First-principles data

Zn₃MgTe₄ [Amm2]
functional: DFT (PBE)
calculated lowest direct bandgap: 1.258 eV
experiment: Zn3MgTe4 (alloy, F-43m): band gap 2.4 eV (UV-vis-NIR transmittance)

L12 MgAg3 [Pm-3m], +1.5% biaxial strain in the (001) plane, other dimensions held
functional: optB88-vdW
lowest optical phonon frequency at Γ (imaginary shown as negative): 94.36 cm^-1

spinel Sn₃N₄
functional: DFT (PBE)
conduction-band effective mass: 0.08 m_0

InSc₄N₅ [C2/m], +2% (001) biaxial strain
functional: DFT (r2SCAN)
average volume per atom: 12.0 Å³/atom

Nb₅TaN₆ [Cm], ε_biax = +3% in the (001) plane, all other strains zero
functional: DFT (PBE)
near-Fermi-level density of states (DOS, window half-width ≈ 0.4 eV): 0.218 states/eV per atom
E_strained − E_unstrained: 41.21 meV/atom
⟨σ_∥⟩ (tension positive): 19.62 GPa

MnFeCoSi [I-4]
functional: DFT (PBE)
total magnetic moment per atom: 1.48 μB/atom
experiment: MnFeCoSi (F-43m): saturation moment per atom 1.025 μB (5 K, SQUID magnetometry)

AlBN2 [P-6m2], at 1.5 GPa
functional: PBE+D3(BJ)
remark: without LO-TO splitting
top zone-centre optical mode: 1242 cm^-1

Ga₆Te₃Se₂S, 2D sheet, uniaxial strain of +1.5% parallel to the shortest primitive vector
functional: DFT (PBE)
E_strained − E_unstrained: 1.184 meV/atom
σ_2D (uniaxial, tensile positive): 0.855 N/m